Calculations on the (111) surface of cotunnite-type SrH2 (Pnma) with r2SCAN meta-GGA yield a surface formation energy of 0.6 J/m². Calculations on bismuth scandate (BiScO<sub>3</sub>) (R3c, #161) with r2SCAN meta-GGA yield a formation energy from the elements of -2.5 eV/atom. Calculations on Mg2AsN3 (Cmc21) with the RPA on formation and cohesion (on r²SCAN's orbitals) yield a cohesive energy in the random-phase approximation of 3.97 eV/atom. With r2SCAN meta-GGA, we obtain for an orthorhombic barium disilicide(100) slab a surface formation energy of 0.5 J/m². With r2SCAN meta-GGA, we obtain for sodium orthovanadate (Na<sub>3</sub>VO<sub>4</sub>) (Pmn2<sub>1</sub>, #31) a shear modulus μ of 17 GPa and a modulus of elasticity in tension of 47 GPa. Experimentally, K2SnAs2S6 (P-3) has an optical gap of 1.89 eV (at an unstated temperature, by diffuse reflectance, on a powder). Calculations on K<sub>2</sub>SnAs<sub>2</sub>S<sub>6</sub> (P-3, #147) with HSE06 with spin-orbit coupling yield a computed VBM–CBM gap of 1.9 eV. In experiments on BaO2 (I4/mmm), the density is 5.43 g/cm³ (tetragonal). Calculations on tetragonal barium peroxide with r2SCAN meta-GGA yield a calculated density of 5.65 g cm⁻³, an E<sub>hull</sub> (compound itself excluded from the hull) of -188 meV per atom and an E<sub>coh</sub> per atom of 4.66 eV/atom. With HSE06 hybrid DFT, we obtain for manganese uranate (MnUO<sub>4</sub>) (Cmmm, #65) (remark: the magnetic order is undecided) a net magnetization of 0.8 μ_B/atom.